compound	symmetry	observed	theory	result
orthorhombic MnTi6WO16	Pmmm, orthorhombic	-	r2SCAN+U	site magnetic moment (max.) 4.02 μB; magnetization 0.00 T; energy by which FM order is favored over the best competing order -6.9 meV per magnetic atom
LaBi2O4Cl	P4/mmm	-	GGA-PBE	cell volume per atom 18.4 Å3/atom
monoclinic IrO2F3	C2/m, monoclinic	-	r2SCAN+D4	theoretical electronic band gap 1.41 eV
tetragonal Fe2Co2RhIr3	P4/mmm, tetragonal	-	r²SCAN	cell volume per atom 13.3 Å3/atom
tetragonal KInTe2	I4/mcm, tetragonal	-	GGA-PBE	density 4.69 g/cm³; formation energy with respect to competing phases -62 meV per atom; cohesive energy Ec 2.71 eV atom⁻¹
monoclinic Eu2O2Br	C2/m, monoclinic	-	GGA-PBE	total magnetic moment per atom 2.60 μ_B/atom
orthorhombic NaLiCl2	Pna21, orthorhombic	-	r²SCAN	theoretical Eg (direct) 5.79 eV
tetragonal CuZnPS4	I-4, tetragonal	-	HSE	theoretical electronic band gap 3.19 eV
rhombohedral FrIF	R-3m, rhombohedral	-	HSE	theoretical electronic band gap 3.25 eV
orthorhombic NiSeS	Pmn21, orthorhombic	-	r²SCAN	density 5.49 g/cm³; cohesive energy Ec 3.73 eV atom⁻¹
orthorhombic NaNbO3 (sodium niobate)	Fddd, orthorhombic	NaNbO3 (Pbcm): volume = 11.88 Å³/atom (diffraction)	r²SCAN	cell volume per atom 13.2 Å3/atom
orthorhombic Li5TiP3	Imm2, orthorhombic	-	r²SCAN	density 1.93 g/cm³; formation energy with respect to competing phases -4 meV per atom; cohesive energy Ec 3.42 eV atom⁻¹